Ni2GaGe2 (space group P-3m1, No. 164); r2SCAN; formation energy from the elements -0.13 eV atom⁻¹
NaAlB4 (space group P6/mmm); r2SCAN; formation energy from the elements -0.03 eV atom⁻¹
Fe2CoPt (space group P4/mmm, No. 123); r2SCAN; formation energy from the elements -0.22 eV atom⁻¹
rock-salt ThC (space group Fm-3m, No. 225); PBEsol; formation energy from the elements -0.26 eV atom⁻¹ [observed: formation enthalpy = -123.8 kJ/mol (298 K, standard enthalpy of formation)]
Bi2OsO6 (space group P42/mnm); r2SCAN; formation energy from the elements -1.15 eV atom⁻¹
Ba24Ca24Mg23Si3P46 (space group Cm), no spin; LAK; formation energy from the elements -1.16 eV atom⁻¹
In2Ti8N9 (space group P-3m1, No. 164), NSP calculation; r2SCAN; formation energy from the elements -1.63 eV atom⁻¹
Sc2Zr3Hg4B8 (space group R-3m, No. 166); r2SCAN; formation energy from the elements -0.76 eV atom⁻¹
Ca8Sn (space group I4/mmm, No. 139); r2SCAN; formation energy from the elements -0.17 eV atom⁻¹
Cs3Cu2AlMo4O16 (space group I-42d, No. 122); r2SCAN+U; formation energy from the elements -2.04 eV atom⁻¹
CaSnAs2 (space group Fdd2, No. 43), NSP calculation; r2SCAN; formation energy from the elements -0.66 eV atom⁻¹
HgAl (space group P4/nmm, No. 129); r2SCAN; formation energy from the elements 0.18 eV atom⁻¹
Ba4Ta2S9 (space group P321, No. 150); r2SCAN; formation energy from the elements -1.91 eV atom⁻¹
Zn16IrP7N24 (space group Pm, No. 6); r2SCANh; formation energy from the elements -0.45 eV atom⁻¹
YZr4O9 (space group P1, No. 1); r2SCAN+rVV10; formation energy from the elements -3.70 eV atom⁻¹
TiO(NO3)2 (space group Fdd2, No. 43); r2SCAN+U+rVV10; formation energy from the elements -1.12 eV atom⁻¹